Computed values

CaNi(CN)<sub>2</sub> in R-3m | r2SCAN+rVV10 | net spin moment: 0.0 μ_B/atom
YTaN<sub>2</sub> in P6<sub>3</sub>/mmc, compare: mixture | GGA-PBEsol | PBEsol band gap: 0.00 eV
Rb<sub>2</sub>NaInP<sub>2</sub> in Ibam | r²SCAN | volume: 29 Å^3/atom
HgCd4O5 in C2 | r²SCAN | density: 8.87 g/cm3 | signed distance to the hull of all other phases (positive above): 14 meV atom⁻¹ | crystal binding energy relative to isolated atoms: 2.98 eV/atom
Pt<sub>2</sub>SeS<sub>4</sub> in Cmcm | r2SCAN+rVV10 | density: 7.08 g/cm3 | crystal binding energy relative to isolated atoms: 4.14 eV/atom
Tm3Mg in Fm-3m | GGA-PBE (remark: 4f levels left out) | calculated E<sub>g</sub>: 0.0 eV
Li6SrON2 in P-6m2 | r²SCAN | net spin moment: 0.0 μ_B/atom
Cr<sub>2</sub>TiO<sub>6</sub> in P4<sub>2</sub>/mnm | r²SCAN | net spin moment: 0.4 μ_B/atom
LuAgSe2 in I41/amd | r2SCAN+rVV10 | density: 7.92 g/cm3 | crystal binding energy relative to isolated atoms: 4.61 eV/atom [lab value: LuAgSe2 (orthorhombic, AgErSe2 type, P212121): density 7.64 g/cm³ (X-ray density)]
Cs<sub>2</sub>NbOBr<sub>5</sub> in P4/nmm | r²SCAN | net spin moment: 0.0 μ_B/atom
ZrMoP in P-62m | r²SCAN | enthalpy of formation: -1.1 eV/atom
orthorhombic neodymium ferrite | HSE | density: 6.95 g/cm3 [lab value: density 6.97 g/cm³ (orthorhombic perovskite, X-ray density)]
CoFeTa<sub>4</sub>O<sub>12</sub> in Cmmm | r2SCAN+U | density: 8.23 g/cm3 | signed distance to the hull of all other phases (positive above): 0 meV atom⁻¹
Y<sub>2</sub>Co<sub>3</sub>Al in R-3m | r²SCAN | enthalpy of formation: -0.2 eV/atom
β-SbO2 in C2/c | r²SCAN | volume: 13 Å^3/atom [lab value: volume 12.66 Å³/atom (diffraction)]
VP<sub>2</sub>O<sub>7</sub> in P2<sub>1</sub>/c | r2SCAN+U (remark: the magnetic order is undecided) | net spin moment: 0.1 μ_B/atom
Li9Cu2O2F7 in I4/mmm | r2SCAN+rVV10 | volume: 9 Å^3/atom
wurtzite-stannite CZGeS in Pmn2<sub>1</sub> | GGA-PBE | net spin moment: 0.0 μ_B/atom
LaOs3Si2 in P6/mmm | r²SCAN | volume: 17 Å^3/atom
Li<sub>2</sub>MgGe in Pmmn | r²SCAN | enthalpy of formation: -0.4 eV/atom
Ba2LaAg5S6 in C2/m | r2SCAN+rVV10 | enthalpy of formation: -1.3 eV/atom
LiSrSb in P6<sub>3</sub>/mmc | r2SCAN+rVV10 | density: 4.31 g/cm3 | crystal binding energy relative to isolated atoms: 3.25 eV/atom
TbOH in F-43m | GGA-PBE (remark: 4f moments left out) | net spin moment: 0.0 μ_B/atom
NaInPo<sub>2</sub> in Pna2<sub>1</sub> | r2SCAN+rVV10 | density: 5.69 g/cm3 | crystal binding energy relative to isolated atoms: 2.66 eV/atom
Mn2Ni2Ga in R-3m | r²SCAN | density: 7.94 g/cm3 | signed distance to the hull of all other phases (positive above): 51 meV atom⁻¹ | crystal binding energy relative to isolated atoms: 4.01 eV/atom | N(E<sub>F</sub>): 0.33 per eV per atom
Sr<sub>2</sub>Ti<sub>3</sub>O<sub>8</sub> in C2/m | r²SCAN | enthalpy of formation: -3.4 eV/atom
LuIr<sub>2</sub>Be<sub>2</sub> in I4/mmm | r²SCAN | volume: 15 Å^3/atom
Tl<sub>3</sub>Bi<sub>2</sub>O<sub>4</sub>Cl<sub>3</sub> in P4/mmm | r2SCAN+rVV10 | bulk modulus K: 55 GPa
ScZrTe<sub>2</sub> in P6<sub>3</sub>/mmc | r²SCAN | density: 6.57 g/cm3 | crystal binding energy relative to isolated atoms: 4.71 eV/atom | N(E<sub>F</sub>): 0.59 per eV per atom
MnVO<sub>3</sub>(AsO<sub>4</sub>) in P1 | r²SCAN | maximum local magnetic moment: 2.42 μ_B | volume magnetization μ<sub>0M</sub>: 0.00 T | energy of the lowest non-ferromagnetic order relative to the ferromagnetic state: -7 meV per magnetic atom
LuAlO<sub>3</sub> (lutetium orthoaluminate) in R-3, compare: mixture | GGA-PBEsol | V<sub>0</sub> (PBEsol): 11.16 Å^3/atom | formation energy calculated with the PBEsol functional: -3.345 eV/atom
Ba5IrPbGe in Fmmm | r²SCAN | enthalpy of formation: -0.6 eV/atom